Simulation summary

SevenNet-l3i5 (machine-learned potential) gives SnGeSiO6 (space group P2, No. 3) (remark: without LO-TO splitting) a top zone-centre optical mode of 1060 cm^-1.
GGA-PBEsol predicts that ordered In0.5Al0.5N (space group P3m1, No. 156) (+2% biaxial (11-20) strain at constant perpendicular cell length) (remark: without LO-TO splitting) has a top zone-centre optical mode of 662 cm^-1.
GFN1-xTB (tight binding) gives ordered Ge0.25Si0.75C (space group P3m1, No. 156) (at the lattice parameters of PbSi3C4) (remark: without LO-TO splitting) a top zone-centre optical mode of 665 cm^-1.
GGA-PBE gives BaSi (space group Cmcm) (remark: without LO-TO splitting) a top zone-centre optical mode of 319 cm^-1.
GGA-PBE predicts that GeC (space group P63mc) (on the lattice of SiC) (remark: without LO-TO splitting) has a top zone-centre optical mode of 887 cm^-1.
bond-order (force field) predicts that ZnCdTe2 (space group P-4m2) (+3.6% biaxial strain in the (001) plane, other dimensions held) (remark: without LO-TO splitting) has a top zone-centre optical mode of 217 cm^-1.
GFN1-xTB (tight binding) predicts that B2NP (space group P3m1, No. 156) (remark: without LO-TO splitting) has a top zone-centre optical mode of 938 cm^-1.
LAK gives Pt2NCl (space group P-4m2, No. 115) ((001) plane strained biaxially by +1.6%) (remark: without LO-TO splitting) a top zone-centre optical mode of 696 cm^-1.
GGA-PBEsol gives InGaAlP3 (space group Imm2, No. 44) (remark: without LO-TO splitting) a top zone-centre optical mode of 426 cm^-1.
PET-OMAD-S (machine-learned potential) gives NbSiC2 (space group P3m1, No. 156) (remark: without LO-TO splitting) a top zone-centre optical mode of 781 cm^-1.
MEAM (force field) gives CsCl-type LiMg (remark: without LO-TO splitting) a top zone-centre optical mode of 275 cm^-1.
In the lab, Ga (Cmce) at ambient pressure shows a highest zone-centre phonon of 246 cm⁻¹ (Raman scattering). GGA-PBE gives elemental gallium (space group Cmce, No. 64) (external pressure of 8 GPa) (remark: without LO-TO splitting) a top zone-centre optical mode of 268 cm^-1.